DFT results

Pd10In7 intermetallic (Cm) was studied in DFT (r2SCAN), where its shear modulus of elasticity equals 29 GPa and its modulus of elasticity equals 81 GPa.

LaMn2P4 (I4/mmm) was studied in DFT (r2SCAN), where its shear modulus of elasticity equals 62 GPa and its modulus of elasticity equals 156 GPa.

HSQ (P321) was studied in DFT (r2SCAN), where its shear modulus of elasticity equals 11 GPa and its modulus of elasticity equals 24 GPa.

Within DFT (r2SCAN), GeMoO4 (P2/c) is found to have a shear modulus of elasticity of 140 GPa and a modulus of elasticity of 353 GPa.

strontium fluoride (P-62m) was studied in DFT (r2SCAN), where its shear modulus of elasticity equals 39 GPa and its modulus of elasticity equals 102 GPa. Experiment gives SrF2 (Fm-3m) a shear modulus of 34.5 GPa and a Young's modulus of 89 GPa.

Within r²SCAN+rVV10, niobium ditelluride (P6_3/mmc) is found to have a shear modulus of elasticity of 22 GPa and a modulus of elasticity of 54 GPa.

MnInGaAlO6 (P3m1) was studied in DFT (r2SCAN), where its shear modulus of elasticity equals 77 GPa and its modulus of elasticity equals 205 GPa.

LaCu3AlTc3O12 (R-3) was studied in r²SCAN+U, where its shear modulus of elasticity equals 108 GPa and its modulus of elasticity equals 279 GPa.

Within DFT (r2SCAN), Na2Mn2S3 (sodium manganese sulfide) (C2/c) is found to have a shear modulus of elasticity of 19 GPa and a modulus of elasticity of 49 GPa.

Within DFT (r2SCAN), filled skutterudite KFe4Sb12 is found to have a shear modulus of elasticity of 54 GPa and a modulus of elasticity of 128 GPa.

Within DFT (r2SCAN), SrCO3 (P63/m) is found to have a shear modulus of elasticity of 21 GPa and a modulus of elasticity of 55 GPa. As measured, SrCO3 (Pnma) has a shear modulus of 31 GPa (Brillouin scattering).

Within DFT (r2SCAN), Li3WO4(OH) (P-1) is found to have a shear modulus of elasticity of 44 GPa and a modulus of elasticity of 107 GPa.

GdFe3B2 (gadolinium iron boride) (P6/mmm) was studied in DFT (r2SCAN), where its shear modulus of elasticity equals 79 GPa and its modulus of elasticity equals 205 GPa.

magnesium tellurite (R-3) was studied in DFT (r2SCAN), where its shear modulus of elasticity equals 21 GPa and its modulus of elasticity equals 50 GPa.

Within DFT (r2SCAN), NaNbO3 (R3c) is found to have a shear modulus of elasticity of 53 GPa and a modulus of elasticity of 138 GPa.

Within DFT (r2SCAN), La4Fe6O15 (lanthanum iron oxide) (Cm) is found to have a shear modulus of elasticity of 43 GPa and a modulus of elasticity of 115 GPa.

KC12(PF6) (P-1) was studied in r²SCAN+rVV10, where its shear modulus of elasticity equals 53 GPa and its modulus of elasticity equals 128 GPa.

Zr4CoPd4Sn4 (P-43m) was studied in r²SCAN+rVV10, where its shear modulus of elasticity equals 60 GPa and its modulus of elasticity equals 156 GPa.

Within r²SCAN+U+rVV10, CuCr2O6 (copper chromium oxide) (P4_2/mnm) is found to have a shear modulus of elasticity of 86 GPa and a modulus of elasticity of 229 GPa.

Within r²SCAN+rVV10, MgSb2S4 (Pnma) is found to have a shear modulus of elasticity of 23 GPa and a modulus of elasticity of 57 GPa.

Fe2O(SO4)2·8H2O (P-1) was studied in r²SCAN+U+rVV10, where its shear modulus of elasticity equals 7 GPa and its modulus of elasticity equals 17 GPa.

Within DFT (r2SCAN), Li4IrO4 (lithium iridium oxide) (C2/m) is found to have a shear modulus of elasticity of 32 GPa and a modulus of elasticity of 84 GPa.

Mn2FeSbO6 (R3) was studied in r²SCAN+U, where its shear modulus of elasticity equals 63 GPa and its modulus of elasticity equals 168 GPa.

Within DFT (r2SCAN), Zn3V2N5 (zinc vanadium nitride) (Cmc2_1) is found to have a shear modulus of elasticity of 63 GPa and a modulus of elasticity of 167 GPa.

Al2W3O12 (Pbcn) was studied in r²SCAN+U, where its shear modulus of elasticity equals 42 GPa and its modulus of elasticity equals 100 GPa.

Within DFT (r2SCAN), Cu9Ta16O48 (copper tantalum oxide) (Fmmm) is found to have a shear modulus of elasticity of 104 GPa and a modulus of elasticity of 267 GPa.

Within DFT (PBEsol), HfNbFe3Ru intermetallic (R3m) is found to have a shear modulus of elasticity of 83 GPa and a modulus of elasticity of 221 GPa.

Within DFT (r2SCAN), Ba4LaNi3O12 (barium lanthanum nickel oxide) (R-3m) is found to have a shear modulus of elasticity of 35 GPa and a modulus of elasticity of 94 GPa.

Within DFT (r2SCAN), Nb2CrZnB4 (Pmmm) is found to have a shear modulus of elasticity of 140.7 GPa and a modulus of elasticity of 345 GPa.

iron(II) selenide (P4_2/mnm) was studied in DFT (r2SCAN), where its shear modulus of elasticity equals 20 GPa and its modulus of elasticity equals 53 GPa.

Within DFT (r2SCAN), Hf3Fe3Ga2Si (hafnium iron gallium silicide) (P-62m) is found to have a shear modulus of elasticity of 83 GPa and a modulus of elasticity of 207 GPa.

Within r²SCAN+rVV10, Cu2MgMn3O8 (copper magnesium manganese oxide) (P4_332) is found to have a shear modulus of elasticity of 70 GPa and a modulus of elasticity of 187 GPa.